Computed values

crystal, symmetry, system, functional, remark, computed electronic band gap [eV], observed
Li2Cd2BrCl5, P1, -, AM05, -, 2.97, -
Hf3SSe2Te3, P3m1, "-4.5% biaxial strain in the (0001) plane, other dimensions held", rVV10, -, 0.00, -
Cu2Al2SeSTe2, C2, -, DFT-LDA, -, 0.71, -
ScSbSe3, P21/m, -, rev-vdW-DF2, -, 0.53, -
K2Cd2OSe2, C2/m, -, HSE06 hybrid DFT, -, 2.30, -
Hg4SeTe3, R-3m, -, PBEsol+U, -, 0.00, -
Zn4S3Te, R3m, -4.5% uniaxial strain along [0001], DFT-LDA, -, 0.42, -
BaPd2Ge, R-3m, -, HSE06 hybrid DFT, -, 0.00, -
AlB4N4P, R3m, -, rVV10, -, 0.00, -
Hg2MgSTe2, Cm, -, HSE06 hybrid DFT, -, 0.86, -
Co4Ni, I4/m, -, HSE06 hybrid DFT, doubtful: the cell isn't fully relaxed, 0.00, -
TaMo3CN, Imm2, -, HSE06 hybrid DFT, -, 0.00, -
Mo3Cu, Pm-3n, on the lattice of Mo3Al, HSE06 hybrid DFT, -, 0.00, -
Mn2CoAl, F-43m, -, N12, doubtful, 0.00, -
rocksalt barium oxide, Fm-3m, -2.4% biaxial strain in the (001) plane, HSE06 hybrid DFT, -, 3.05, "unstrained BaO (NaCl structure, Fm-3m): band gap = 3.98 eV (2 K, direct, at X)"
AlGa4P4Sb, R3m, -, HSE06 hybrid DFT, -, 0.60, -
CaRhO6I, P312, on the lattice of BaRhO6I, GGA-PBEsol, -, 0.92, -
Tl2AgRhH6, P-3m1, -, r2SCAN meta-GGA, -, 1.98, -
BeZnSe2, Pmn21, -, GGA-PBEsol, -, 2.32, -
wurtzite indium nitride, -, -0.8% uniaxial strain along [11-20], AM05, -, 0.00, unstrained InN (P63mc): band gap = 0.7 eV (photoluminescence)
RbCs2P, Fm-3m, -, DD-r2SCANH, -, 1.51, -
RhPt2Pd, P4/mmm, -, PBEsol+DMFT, -, 0.00, -
Sn3InO, Pm-3m, +1% biaxial strain in the (001) plane, HSE06 hybrid DFT, -, 0.00, -
Be4IrIn, F-43m, on the lattice of Be4IrAl, MS2, -, 0.25, -
TaTi2SiC4, P3m1, at 4.5 GPa, HSE06 hybrid DFT, -, 0.00, -
Co2Si2Ge, P-3m1, on the lattice of Co2Ga2Ge, HSE06 hybrid DFT, -, 0.00, -
CoC2N2S2, C2/m, at 0.5 GPa, rVV10, -, 0.00, "CoC2N2S2 (C2/m) at ambient pressure: band gap = 3.2 eV (powder, diffuse reflectance)"
KCa2Cd2As3, R-3m, -, GGA-PBEsol, -, 0.00, -
MgBeSn2P2As2, P1, +2% biaxial strain in the (001) plane, DD-r2SCANH, -, 1.47, -
YZrAl, P4/nmm, -, HSE06 hybrid DFT, -, 0.00, -
Ni3Co4Ge2, P-3m1, -, HISS, -, 0.00, -
InSnSb, P63mc, -2.4% uniaxial strain along [0001], HSE06 hybrid DFT, -, 0.00, -